We ran DFT (PBE) on B2PN (space group P-4m2) and found that its volume is 8.8 Å³/atom.

When aluminum antimonide (space group F-43m) is calculated with DFT (PBE), the volume is 30.1 Å³/atom. Experiment gives AlSb (F-43m) a volume of 28.86 Å³/atom (diffraction).